First-principles data

r2SCAN+rVV10 gives Sc2N (Fd-3m) an incompressibility of 114 GPa. Boltzmann equation in r2SCAN+U gives CeNiTeO₆ (P4₂nm) a κ_C/(κ_P + κ_C) at room temperature (r2SCAN+U phonon BTE) of 10.53 % and an average phonon linewidth-to-frequency ratio at room temperature from the Boltzmann transport equation with r2SCAN+U of 2.31 %. r²SCAN predicts that a (100)-oriented Ti₂GaSi₃ surface (C2) has a WF of 4.02 eV. r2SCAN+rVV10 gives the (001) surface of BaInAs (Pnma) a surface formation energy of 0.65 J m-2. r²SCAN gives the (0001) surface of Sb3Te2 (R-3m) a surface formation energy of 0.13 J m-2. GGA-PBEsol predicts that PdBi (P21/c) has an incompressibility of 108 GPa. r²SCAN predicts that a (001)-oriented SrLa₄Al₄TiO₁₅ surface (Pmma) has a surface formation energy of 1.36 J m-2. r²SCAN gives Sr₂CaGe₂N₂ (P2₁/m) a net magnetization of 0.00 μ_B/atom. r2SCANh gives ZnBeO₂ (I4̄2d) a theoretical band-gap energy of 4.34 eV. r²SCAN predicts that Ca₂Zr₇O₁₆ (R3̄) has an optical dielectric constant calculated with r2SCAN of 4.48. r²SCAN predicts that CuAl₅Se₈ (F4̄3m) has an incompressibility of 77 GPa. HSE gives Ba₃Zn₂P₄ (C2/m) a theoretical band-gap energy of 0.18 eV. perturbation theory (r2SCAN) gives LiMg₂GaSe₄ (Pmn2₁) (temperature: 900, bands: hse06, carriers: holes, doping: 19) an ε_inf specified in the AMSET settings of 4.7. r²SCAN gives Nb₂VC₂ (R3m) a shear modulus of 132 GPa and a tensile modulus of 335 GPa. Boltzmann equation in r2SCAN gives SrLu₂O₄ (strontium lutetium oxide) (Cmcm) a proportion of the phonon thermal conductivity due to interband tunnelling at room temperature in r2SCAN of 3.70 %, a highest-to-lowest directional ratio of lattice thermal conductivity κ_l at room temperature obtained by solving the BTE with r2SCAN force constants of 1.96, a lowest directional κ_L at room temperature (r2SCAN, phonon BTE) of 6.34 W/m·K, an average frequency-normalised phonon broadening at room temperature at the r2SCAN level of 1.9 % and a Tr(κ_L)/3 at room temperature from DFT (r2SCAN) and the Boltzmann transport equation of 8.91 W/m·K. r²SCAN gives CrGeO4 (Cmmm) a maximum local magnetic moment of 1.82 μ_B, a J_s of 0.41 T, an absolute value of the spin polarization at E_F of 100 % and an energy gain of the FM state over the most stable alternative spin configuration of 19 meV per magnetic atom. r2SCAN+rVV10 predicts that BaCu₂SnS₄ (CBTS) (P3₁21) has an incompressibility of 62 GPa. DD-r2SCANH with spin-orbit coupling gives Y4Zr3O12 (P1) a DD-r2SCANH minimum direct gap minus fundamental gap of 0.10 eV. HSE gives Sn₃(PO₄)₂ (tin(II) phosphate) (P2₁/c) a theoretical band-gap energy of 4.35 eV. r²SCAN gives the (221) surface of L12 Mn3Ir (Pm-3m) a surface formation energy of 2.12 J m-2. As measured, CsSmGeSe4 (P212121) has a volume of 31.04 Å³/atom (298 K, diffraction). r2SCAN+rVV10 predicts that CsSmGeSe₄ (P2₁2₁2₁) has a volume per atom of 31.0 Å^3/atom. HSE gives ilmenite-type zinc metagermanate (R3̄) a theoretical smallest direct gap of 4.36 eV and a theoretical E_g (with SOC) of 4.17 eV. r²SCAN gives MgZnAl2 (Cmcm) a volume per atom of 17.4 Å^3/atom. r²SCAN predicts that a (010)-oriented CsGaS₂-mC16 surface (C2/c) has an ionization energy of 4.90 eV. r²SCAN predicts that LuZnAsO (P4/nmm) has a volume per atom of 16.6 Å^3/atom. PBEsol against the same mixture relaxed again gives Bi2TiO5 (Cmc21) (compare: mixture) a ΔE vs. competing-phase mixture (PBEsol) of 18 meV/atom. r2SCAN+rVV10 predicts that a (210)-oriented CsSbAsS₄ surface (P1̄) has a surface formation energy of 0.30 J m-2. r²SCAN predicts that NaBa₃O₂ (P2₁/m) (remark: relaxed again into space group Cmcm) has a ħω_p (r²SCAN) of 1.95 eV, a r2SCAN resistivity of a square wire of width 8 nm at room temperature of 112.3 μΩ·cm, a ρ_ph(77 K) from Ziman's formula with r2SCAN of 16.92 μΩ·cm, a τ_Drude (300 K, r2SCAN) of 16.0 fs, a r2SCAN relative temperature coefficient of the electron-phonon resistivity, d(ln ρ)/dT, at room temperature of 0.352 % per K and a r2SCAN electrical resistivity anisotropy ratio (max/min) of 1.52. PBE0, of the electrons alone, at long wavelengths predicts that NaAuF₄ (sodium tetrafluoroaurate) (I4/mcm) has a birefringence of 0.038 and a refractive index (RI) of 1.512. r²SCAN gives Mn2Pt9Sb (P4/mmm) a net magnetization of 0.00 μ_B/atom. r²SCAN predicts that Ti₆Sn₂O (I4/mmm) has a width of the spectral range with hyperbolic behavior of 0.00 eV, a CIELAB chroma C*_ab of 6, a L* of 76.6, a CIE a* of 1, a CIE 1976 colour parameter b* of 6 and a minimum plasma frequency over polarization directions of 1.73 eV. r2SCAN0 gives Ba3Sc4O9 (R-3m) a volume per atom of 14.2 Å^3/atom.